Computed values

According to LDA, an In-on-Ge substitution (In<sub>Ge</sub>) in ordered Ge<sub>0.5</sub>Si<sub>0.5</sub>C (space group P-4m2, #115) (1/8 substitution) (remark: doubtful) has a net magnetic moment of the simulation cell (spin only) of 0.359 μB and a highest spin moment of any atom of 0.043 μB.

According to PET-MAD-S 1.6 (machine-learned potential), the (11-20) facet of ordered Cd<sub>0.5</sub>Hg<sub>0.5</sub>Te (space group R3m, #160) (thickness t = 4.7 Å) has a specific surface energy of 0.2 J/m^2.

According to MACE-MPA-0 (machine-learned potential), the (010) surface of GaAl4As5 (space group Cm) (6.0 Å film) has a specific surface energy of 0.6 J/m^2.

At the PBE+D3(BJ) level, a neutral S vacancy in Li2CuS2 (space group P-4m2) (under -1.5% of biaxial strain in the (001) plane (on the ordered crystal's own axes), 30-atom cell) shows a density of states within about 0.4 eV of the Fermi energy of 0.421 states/eV per atom.

According to r2SCAN, the (10-10) facet of wurtzite Si<sub>0.5</sub>Ge<sub>0.5</sub> (slab thickness 16.9 Å, H-passivated) has a CBM depth below vacuum of 3.5 eV.

At the PBE level, EuGe2 (space group P6/mmm) shows a heat of formation of -0.5 eV per atom.

According to PBEsol, a neutral vacancy on the C sublattice (V<sub>C</sub>) (next to 2 Hf and 4 Zr) in ordered Hf<sub>0.25</sub>Zr<sub>0.75</sub>C (space group Pm-3m, #221) (32 atoms per supercell, pure elements as reference) has a ΔE<sub>f</sub> of 1.2 eV.

At the PBEsol+D3 level, a 2D slab of BiSbSeTe<sub>2</sub> (space group R3m, #160) (1-layer-thick film) (remark: doubtful: it includes the strain energy of another functional's geometry) shows a heat of formation of -0.1 eV per atom.

According to r2SCAN, a neutral vacancy on the Si sublattice (V<sub>Si</sub>) (4-fold site) in cubic silicon nitride (in the silicon-rich limit, using a cell of 28 atoms) (remark: doubtful: the cell, or its vacuum, may be too small for this result) has a ΔE<sub>f</sub> of 10.0 eV.

According to SevenNet-l3i5 (machine-learned potential), a neutral Pd antisite on the Co site (Pd<sub>Co</sub>) in Co-Ni-Pd compound CoNi<sub>3</sub>Pd<sub>4</sub> (space group R-3m, #166) (32 atoms per supercell, pure elements as reference) has a ΔE<sub>f</sub> of -0.3 eV.

According to HSE06@PBE, a 2D slab of Bi<sub>2</sub>OS<sub>2</sub> (space group P4/nmm, #129) (1-layer-thick film) has a CBM depth below vacuum of 4.0 eV.

According to PBE+D2, the (0001) facet of alpha-cobalt (space group P6<sub>3</sub>/mmc, #194) (thickness t = 17.8 Å) has a work function Φ of 5.0 eV. Experiment gives it a work function of 5.1 eV (hcp, (0001) face, 300 K, photoemission).

At the PBEsol level, CaBe<sub>2</sub>CS (space group P3m1, #156) shows a calculated E<sub>g</sub> (direct) of 2.096 eV.

At the r2SCAN level, beta-potassium bismuth sulfide shows a calculated energy gap of 1.8 eV. When it is measured, the optical gap is 1.55 eV (at room temperature, by diffuse reflectance, on a powder).

At the PET-OMat-S (machine-learned potential) level, the Y-Mn-Al compound YMnAl (space group P4/nmm, #129) shows an atomic volume of 20 A^3/atom.

According to PBEsol, a Hf-on-Zr substitution (Hf<sub>Zr</sub>) in C15 ZrV<sub>2</sub> (space group Fd-3m, #227) (1/8 substitution) has a substitutional energy of 0.0 eV.

At the revPBE level, Sc substituting for Zr in ZrTa2C3 (space group C2/m) (25% Sc) shows a density of states within about 0.4 eV of the Fermi energy of 0.269 states/eV per atom.

According to r2SCAN, an Y substitutional (Y<sub>La</sub>) in fcc lanthanum (space group Fm-3m, #225) (1/27 substitution) (remark: doubtful: the cells may differ in a second way, such as a distortion that only some of them made, so their differences needn't come from the stated change) has a substitutional energy of -0.1 eV.

At the LDA level, Sn substituting for Sb (site 1 of 2) in a sheet of GeSb2S2Te2 (12.5% Sn) shows a distance between the outermost atomic planes of 10.21 angstrom, an average bond length at the dopant site (3 nearest neighbors) of 2.714 angstrom and a change in the in-plane area per atom of -1.079 %.

At the HSE06 level, ordered Si<sub>0.625</sub>Ge<sub>0.375</sub> (space group P-43m, #215) shows a calculated energy gap of 1.1 eV.

According to PBE, the (110) facet of MgO (magnesium oxide) (thickness t = 6.0 Å) has a calculated energy gap of 2.0 eV. In the lab, bulk MgO (Fm-3m) shows a band gap of 7.6 eV.

According to r2SCAN, ordered W<sub>0.5</sub>Mo<sub>0.5</sub>N (space group P3m1, #156) has a unit-cell edge length a of 2.921 angstrom and a unit-cell edge length c of 6.330 angstrom.

According to MACE-MPA-0 (machine-learned potential), Ni2Cu3 (space group C2/m) (remark: without LO-TO splitting) has a highest Γ-point phonon frequency of 244 1/cm.

At the PBE level, W3MoSi8 (space group C2/m) shows a density of states within about 0.4 eV of the Fermi energy of 0.135 states/eV per atom.